Calculated properties

| Compound | Symmetry | Functional | Volume per atom [A^3/atom] | observed |
|---|---|---|---|---|
| anti-Ruddlesden–Popper Ca4As2O | I4/mmm | r2SCAN | 22.6 | - |
| MnFeAs | P-62m | r2SCAN | 14.1 | volume 13.38 Å³/atom (diffraction) |
| monoclinic Cu$_{2}$HgGeSeS$_{3}$ | Cm | HSE06 | 21.0 | - |
| cubic Rb$_{2}$LiScCl$_{6}$ | Fm-3m | r2SCAN+rVV10 | 25.1 | - |
| orthorhombic K$_{2}$ZnSi$_{2}$O$_{6}$ | C222$_{1}$ | r2SCAN | 14.2 | volume 14.29 Å³/atom (293 K, diffraction) |
| monoclinic InTeS | P2$_{1}$ | r2SCAN+rVV10 | 31.2 | - |
| Cr | Pm-3n | r2SCAN | 11.5 | Cr (Im-3m): volume 11.99 Å³/atom (diffraction) |
| wurtzite CdSe | P6$_{3}$mc | r2SCAN | 28.9 | volume 28.05 Å³/atom (diffraction) |